Within DFT-HSE06, Mg2In2S5 (P-3m1, No. 164) is found to have a calculated band gap of 2.1 eV.
MnB4 (Pnnm, No. 58) was studied in r2SCAN, with independent particles, where its film's extinction coefficient k at 365 nm equals 2.22 and its film's refractive index n at 365 nm equals 3.47.
MgCd2Se3 (Imm2, No. 44) was studied in r2SCAN+rVV10, where its lattice thermal conductivity in its best direction at 300 K by the Boltzmann equation in r2SCAN equals 5.61 W/(m K).
Within r2SCAN+rVV10, a (010) slab of Ba2SrO3 (Immm, No. 71) is found to have a surface energy of 0.6 J/m².
rock-salt YTe (Fm-3m) was studied in DFT-PBEsol, where its magnetic moment equals 0.0 μB per atom.
SrPa2O6 (P-3m1, No. 164) was studied in rev-vdW-DF2, where its magnetic moment equals 0.0 μB per atom.
ZnAlSbTe (Pca21, No. 29) (temperature: 300) was studied in DFT-HSE06, where its lattice thermal conductivity in its best direction at 300 K by the Boltzmann equation in HSE06 equals 12.54 W/(m K), its mean lattice thermal conductivity with one isotope of each element at 300 K by the Boltzmann equation in HSE06 equals 11.37 W/(m K), its share of the heat-carrying phonons' scattering that is by four-phonon collisions at 300 K by the Boltzmann equation in HSE06 equals 11.7 %, its free path beyond which half of the heat is carried at 300 K by the Boltzmann equation in HSE06 equals 232.5 nm, its lattice thermal conductivity along a at 300 K by the Boltzmann equation in HSE06 equals 9.93 W/(m K) and its lattice thermal conductivity along b at 300 K by the Boltzmann equation in HSE06 equals 10.72 W/(m K).
Within G0W0 from r2SCAN, before the exciton, LiBS3 (P21/c, No. 14) is found to have a calculated band gap by G0W0, before the exciton of 3.77 eV.
Within DFT-r2SCAN, NaCl-type LuTe is found to have a volume of 27 Å³ per atom. As measured, it has a volume of 26.48 Å³/atom (diffraction).
The (103) surface of MgFeGaO4 (Imma) was studied in DFT-r2SCAN (remark: may be polar), where its surface energy equals 1.5 J/m².
orthorhombic Cr2Mo3O12 (Pbcn, No. 60) was studied in HSE06, on the structure from r2SCAN+U, where its electronic permittivity equals 3.59.
UNi8 (I4/mmm, No. 139) was studied in DFT-r2SCAN, where its magnetic moment equals 0.0 μB per atom.
Sb4Te3 (R-3m, No. 166) was studied in Meep, on r2SCAN+rVV10, where its wire-grid extinction ratio at 193 nm equals 10.8 dB and its wire-grid transmittance at 193 nm equals 23 %.
Within DFT-r2SCAN, the (20-21) surface of Ti3Al (P63/mmc) is found to have a work function of 4.1 eV.
SnS (Pnma, No. 62) was studied in perturbation theory (r2SCAN), where its electronic permittivity, as AMSET was given it equals 12.4.
Within DFT-HSE06, AgIn2AsSe2 (I-4m2) is found to have a calculated least direct gap of 0.54 eV.
Within DFT-HSE06, CaAgPO4 (Cmcm, No. 63) is found to have a calculated least direct gap of 4.77 eV and a calculated band gap with spin-orbit coupling of 3.76 eV.
Within DFT-r2SCAN, a (10-12) slab of hexagonal MnPtGa is found to have a work function of 4.5 eV.
Within DFT-r2SCAN, a (001) slab of Tb4RuTe (Pnma, No. 62) is found to have a work function of 3.0 eV.
orthorhombic In2Mo3O12 was studied in r2SCANh, where its magnetic moment equals 0.0 μB per atom.
ScHf5Si4 (P4/m, No. 83) was studied in DFT-r2SCAN, where its shear modulus equals 101 GPa and its Young's modulus equals 244 GPa.
Cs3LaBi2O6 (P-3m1) was studied in DFT-HSE06, where its calculated least direct gap equals 4.07 eV.
UHf4N5 (R-3m, No. 166) was studied in DFT-r2SCAN, where its formation energy equals -1.9 eV per atom.
Within DFT-r2SCAN, Ho2Al3Si2 (C2/m) is found to have a shear modulus of 74 GPa and a Young's modulus of 176 GPa.
HfNi2Si3 (I4/mmm, No. 139) was studied in DFT-r2SCAN, where its shear modulus equals 59 GPa and its Young's modulus equals 154 GPa.
Y2ZnO4 (Fd-3m) was studied in r2SCANh, where its volume equals 14 Å³ per atom.
Ca2HfO4 (Pbam, No. 55) was studied in r2SCAN0, where its electronic permittivity equals 3.39, its lowest optical vibration at Γ equals 82 cm⁻¹ and its highest vibration at Γ, with the longitudinal shift equals 687 cm⁻¹.
Within DFT-r2SCAN, a (10-1) slab of Ti5MoN6 (C2/m, No. 12) is found to have a surface energy of 1.4 J/m².
Within r2SCAN with the coupling to phonons, Nb4InC2 (Cmcm, No. 63) is found to have a Sommerfeld coefficient γ in r2SCAN, with any correction for spin-orbit coupling of 11.92 mJ/(mol K²).
Within DFT-PBEsol, HgTe (F-43m, No. 216) is found to have a shear modulus of 14 GPa and a Young's modulus of 38 GPa. In experiments on HgTe (F-43m), the shear modulus is 14.7 GPa and the Young's modulus is 39.4 GPa (290 K, Hill average from single-crystal stiffnesses).
Within r2SCAN+rVV10, Na4Sn2Bi5 (P2/m, No. 10) is found to have a volume of 32 Å³ per atom.
Ra2CuScO4 (P4/mmm) was studied in DFT-r2SCAN, where its volume equals 18 Å³ per atom.